compound, space group, system, functional, V/N [Å³/atom], observed
Ta3Pd2, I4/mmm, -3% biaxial strain in the (100) plane, PET-OMAD-S (machine-learned potential), 16.2, -
AgCdInSe3, Cm, Cm order with 57% unlike pairs, r²SCAN, 28.4, -
V4CrCo3, P4/mmm, -, PET-OMat-S (machine-learned potential), 12.2, -
CuAu-ordered In0.5Ga0.5Sb, -, -, DFT-LDA, 30.3, -
CCl3F3Sn, C2/m, -, HSE06+D3, 24.9, -
In4Ga2P5As, P3m1, -, GFN1-xTB (tight binding), 25.0, -
MnCo7, Fm-3m, -, GGA-PBEsol, 10.4, -
Mn6NiBi2, P-62m, -1% biaxial strain in the (10-10) plane, GGA-PBEsol, 16.0, -
La4ZnAg2Ga, R3m, R3m order with 25% unlike pairs, PET-OMAD-S (machine-learned potential), 25.9, -
CoPtIr2Si4, Pm, -, GGA-PBEsol, 13.6, -
CaLaCuSSe2, Cmcm, -, r²SCAN, 24.0, -
FeAsSe, P21/c, -, HSE, 15.4, -
Cd5HgS3TeSe2, Cm, -0.8% biaxial strain in the (001) plane, HSE, 28.1, -
InCuAl2O4, P-6m2, -2.25% uniaxial strain along [11-20], PET-MAD-S 1.6 (machine-learned potential), 10.7, -
In6AlSb7, R3m, -2% uniaxial strain along [0001], r²SCAN, 34.0, -
M'-type YTaO4, -, -, MACE-MPA-0 (machine-learned potential), 12.7, volume 12.22 Å³/atom (diffraction)